Crystal  Symmetry  System  experiment  Method  Remark  Formation energy from the elements [eV atom⁻¹]
trigonal Sr3Ta2TiO9  P-3m1  -  -  DFT (r2SCAN)  -  -3.28
trigonal Ti2NbAl3  P-3m1  -  -  DFT-PBEsol  -  -0.27
monoclinic In5P2As2Sb  Cm  -  -  r2SCAN+SOC  doubtful: it includes the strain energy of another functional's geometry  -0.34
hexagonal SrMgZn  P-6m2  -  -  MACE-MPA-0 (machine-learned potential)  -  -0.12
orthorhombic Cs2Zn3Cd5P2As4  Fmm2  -  -  SevenNet-l3i5 (machine-learned potential)  -  -0.24
monoclinic La2Pd7PtAl6  Pm  -  -  AM05  doubtful: it includes the strain energy of another functional's geometry  -0.87
trigonal Rh5Co7  P3m1  -  -  optB88-vdW  doubtful: it includes the strain energy of another functional's geometry  0.09
orthorhombic V3B3C  Cmcm  -  -  r2SCAN-L  doubtful: it includes the strain energy of another functional's geometry  -0.73
monoclinic HfSc5Ru8In2  P2/m  -  -  PET-OMat-S (machine-learned potential)  -  -0.43
orthorhombic PNF2  Cmc21  -  -  rVV10  -  -1.74
tetragonal ZrTiSi  P4/nmm  -  -  r2SCAN+rVV10  doubtful: it includes the strain energy of another functional's geometry  -0.84
monoclinic Fe5Co2Ni5  C2/m  -  -  MACE-MPA-0 (machine-learned potential)  -  -0.02
Fe2Al3Si  Fd-3m  -  -  OFR2  -  -0.37
Hf2TaSe3Te3  Cm  sheet, 1 layer  -  DFT (LDA)  doubtful: it includes the strain energy of another functional's geometry  -0.80
Cu3Au-type MgPt3  -  -  formation enthalpy = -178 kJ/mol, or -0.4612 eV/atom (powder, 298 K, solution calorimetry in tin)  r2SCAN+D3(BJ)+SOC  doubtful: it includes the strain energy of another functional's geometry  -0.60
monoclinic TiMo2Si2Ge4  C2  -  -  PET-OMat-S (machine-learned potential)  -  -0.29
monoclinic Nb4PdPt3Ge4  Pm  -  -  DFT (r2SCAN)  -  -0.57
orthorhombic KRbAg2O4  Amm2  -  -  AM05  -  -0.71
orthorhombic zinc metasilicate (ZnSiO3)  Pnc2  -  ZnSiO3 (phase not stated): formation enthalpy = -1260 kJ/mol (298 K)  SevenNet-l3i5+D3(BJ) (machine-learned potential)  -  -2.06
trigonal LiRhS2  P-3m1  -  -  MACE-MPA-0 (machine-learned potential)  -  -0.80
triclinic Sc4Mo4B5C  P1  -  -  PET-OMAD-S (machine-learned potential)  -  -0.27
monoclinic MgZn4Se4Te  Cm  -  -  PET-OMAD-S (machine-learned potential)  -  -0.71
cubic Y6Ga2O  Fm-3m  -  -  hybrid DFT (HSE06)  doubtful: it includes the strain energy of another functional's geometry  -0.91
orthorhombic V3C  Pnma  -  -  DFT (LDA)  doubtful: it includes the strain energy of another functional's geometry  -0.35
trigonal Ta2NbWC2  P3m1  -  -  r2SCAN+SOC  doubtful: it includes the strain energy of another functional's geometry  -0.54
V2O3  C2/m  -  V2O3 (rhombohedral, R-3c): formation enthalpy = -1219.6 kJ/mol (298 K)  DFT (r2SCAN)  -  -2.44
monoclinic Lu2In4C3At6  C2/m  -  -  r2SCAN+D3(BJ)  -  -0.23
monoclinic Ni4Au3In2  C2/m  -  -  AM05  doubtful: it includes the strain energy of another functional's geometry  -0.08
orthorhombic In5Al  Cmmm  -  -  DFT (r2SCAN)  -  0.09
monoclinic Sb2TeSe2  C2/m  -  -  r2SCAN+D3(BJ)  -  -0.24
monoclinic PtTa2S6  C2/m  2D slab, 1-layer-thick film  -  rev-vdW-DF2  -  -0.99
tetragonal MnPt7Ge2  I4/mmm  -  -  DFT (r2SCAN)  -  -0.46